Computed values

Task: estimate the PET-OMat-S (machine-learned potential) result for Ni2AuGa [No. 65] (remark: without LO-TO splitting).
Answer: highest phonon wavenumber at q = 0 (without LO–TO splitting) 250 1/cm

Task: estimate the EAM (force field) result for Pd3Pt3Ag2 [No. 10].
Answer: G_Hill 52.93 GPa, VRH Young's modulus 145.5 GPa, highest Γ-point phonon frequency of the simulation cell 219.1 1/cm, E_mix (ref. Pt3Ag and Pd3Ag, both R-3m) 27.46 meV/atom, ν (Hill average) 0.375 and longitudinal acoustic velocity (polycrystalline average) 4.144 km s⁻¹

Q: What does LAK give for Sc2PbSnO6 [No. 146] (+3% (0001) biaxial strain, out-of-plane dimension fixed)?
A: The theoretical Eg is 2.92 eV.

Task: estimate the PET-MAD-S 1.6 (machine-learned potential) result for CdIn2S4 [I-42m] (+4.5% shear strain between [001] and [100]).
Answer: strain energy 3.355 meV/atom and tangential stress 0.931 GPa

Q: What does DFT (r2SCAN) give for NaLuSb2O6 [No. 146] (remark: doubtful: two programs disagree under PBEsol)?
A: The atomic volume is 14.5 Å³/atom.

Q: What does DFT (r2SCAN) give for SnFe3Ge2 [P6/mmm] (-1.5% uniaxial strain along [11-20])?
A: The net magnetic moment μ is 1.09 μB per atom.

Q: What does hybrid DFT (HSE06) give for Ti6Ru2CoNiCu2 [No. 107]?
A: The theoretical Eg is 0.00 eV.

Q: What does EAM (force field) give for Ta2Pd [No. 129] (shear strain of +0.75% between the [001] and [100] directions) (remark: without LO-TO splitting)?
A: The highest phonon wavenumber at q = 0 (without LO–TO splitting) is 160 1/cm.

Q: What does hybrid DFT (HSE06) give for SrCaAu2Al2 [P-3m1] (remark: without LO-TO splitting)?
A: The highest phonon wavenumber at q = 0 (without LO–TO splitting) is 272 1/cm.

Task: estimate the HSEsol+SOC result for Nb3VC2Si2 [Pm].
Answer: theoretical Eg 0.00 eV

Task: estimate the DFT-PBEsol result for W2Nb [No. 63] (+2.4% equibiaxial strain in (100)).
Answer: atomic volume 16.7 Å³/atom

Q: What does SOGGA give for LiAl2 [Fm-3m]?
A: The min. optical phonon freq. at Γ (imag. as negative) is 219.1 1/cm.

Task: estimate the DFT (r2SCAN) result for Al2PSb [No. 115] (+1% equibiaxial strain in (110)).
Answer: a-axis lattice constant 4.112 Å, lattice parameter c 5.897 Å, D_calc 3.442 g/cm^3, average nearest-neighbor distance 2.486 Å, d_min(P–first shell) 2.438 Å and longest center-to-vertex distance in the P coordination polyhedron 2.438 Å

Task: estimate the r2SCAN+D3(BJ)-ATM result for K2AlInTe4 [No. 121].
Answer: directional harmonic mean hole mass ⟨1/mh*⟩⁻¹ 0.640 m_e

Q: What does DFT (r2SCAN) give for TaTi2Mo9 [No. 71]?
A: The E_f is -0.14 eV per atom.

Task: estimate the DFT-PBEsol result for Ca4NAsTe [No. 63] (remark: doubtful).
Answer: mean clamped-ion dielectric constant 8.345 and orientationally averaged refractive index in the long-wavelength limit 2.889

Q: What does DFT (r2SCAN) give for Ag2LiRhH6 [No. 164]?
A: The mean clamped-ion dielectric constant is 4.667 and the orientationally averaged refractive index in the long-wavelength limit is 2.160.

Task: estimate the PET-OMat-S+D3(BJ) (machine-learned potential) result for Sr3Ca3GeO8 [No. 12] (+1.5% equibiaxial strain in (001)).
Answer: strain energy 4.546 meV/atom and average in-plane stress (tensile positive) 3.046 GPa

Task: estimate the PET-OMat-S (machine-learned potential) result for Sc2Ag2C [No. 166].
Answer: bulk modulus 80 GPa

Q: What does PBEsol+DMFT give for TiNb2 [No. 65]?
A: The largest screened d-shell local moment in the paramagnetic phase is 0.239 μ_B, the max. d-shell μ_inst is 1.777 μ_B and the effective mass enhancement is 1.170.

Q: What does hybrid DFT (HSE06) give for InB3N4 [No. 8] (remark: doubtful)?
A: The directional harmonic mean hole mass ⟨1/mh*⟩⁻¹ is 0.828 m_e.

Task: estimate the DFT (r2SCAN) result for Li3NbTe4 [No. 215].
Answer: atomic volume 36.5 Å³/atom

Q: What does DFT (r2SCAN) give for VCoSi [No. 216] (remark: doubtful)?
A: The directional harmonic mean hole mass ⟨1/mh*⟩⁻¹ is 0.727 m_e.

Task: estimate the PET-OMat-S (machine-learned potential) result for Y2IrSi [No. 38] (under uniaxial strain of -1% in the [001] direction).
Answer: strain energy 0.471 meV/atom and uniaxial stress σ (positive in tension) -0.674 GPa

Task: estimate the HSE06+D3 result for LiH3SO [C2/m].
Answer: theoretical Eg 5.65 eV

Q: What does N12 give for Al2B4N5Sb [R3]?
A: The atomic volume is 9.5 Å³/atom.

Q: What does hybrid DFT (HSE06) give for In2Al3As4Sb [No. 8]?
A: The theoretical Eg is 1.46 eV.

In the lab, CdAl2S4 (I-4) shows a band gap of 3.94 eV (single crystal, 85 K, transmittance and reflectance).
Task: estimate the vdW-DF-cx result for defect chalcopyrite CdAl2S4.
Answer: theoretical Eg 2.90 eV

Q: What does DFT-PBEsol give for Al6PAs5 [P3m1]?
A: The C13 is 37.49 GPa, the C33 is 151.7 GPa, the C44 is 31.82 GPa, the ν (Hill average) is 0.276, the empirical-model Hv is 5.914 GPa and the longitudinal acoustic velocity (polycrystalline average) is 6.015 km s⁻¹.

Q: What does DFT-PBEsol give for Zn3GaAlO6 [No. 160]?
A: The C13 is 111.3 GPa, the C33 is 298.6 GPa, the C44 is 48.37 GPa, the ν (Hill average) is 0.369, the longitudinal acoustic velocity (polycrystalline average) is 6.651 km s⁻¹ and the transverse acoustic velocity vT in polycrystalline form is 3.031 km s⁻¹.

Measurements on Mg2GeO4 (Pnma) find a bulk modulus of 120 GPa (Brillouin spectroscopy).
Q: What does DFT-PBEsol give for Mg2GeO4 [No. 74]?
A: The bulk modulus is 156 GPa.

Q: What does DFT (r2SCAN) give for Pd2CuSn [No. 139] (-3% equibiaxial strain in (010)) (remark: doubtful)?
A: The strain energy is 8.334 meV/atom.